Computed values

formula  system  measured  functional  result
powellite (calcium molybdate)  -1% biaxial strain in the (001) plane  unstrained CaMoO4 (I41/a): volume = 12.98 Å³/atom (diffraction)  SCAN  volume 12.7 Å³ per atom
rock-salt cadmium selenide  -  CdSe (hexagonal (α)): band gap = 1.7 eV (direct)  HSE03  computed band gap 0.19 eV